First-principles data

| Formula | Space group | System | Theory | Remark | Result | expt. |
|---|---|---|---|---|---|---|
| Ru$_2$PtNi | #156 | (0001)-plane biaxial strain: -0.5% | DFT-LDA | - | Fermi-surface average of v$_F$ 3.192 10⁵ m/s | - |
| TaAs2 | I4/mmm | - | r²SCAN+rVV10 | doubtful | Fermi-surface average of v$_F$ 9.339 10⁵ m/s | - |
| In3Ge | Fm-3m | - | PW91 | - | Fermi-surface average of v$_F$ 12.06 10⁵ m/s | - |
| Ni$_3$Fe | #225 | - | DFT (PBEsol) | - | Fermi-surface average of v$_F$ 2.549 10⁵ m/s; max. atomic spin moment m$_s$ 2.774 μ_B; total energy with respect to the R$\bar{3}$m structure 41.09 meV per atom | Ni3Fe (Pm-3m): ordered moment 2.75 μB (for Fe, neutron diffraction) |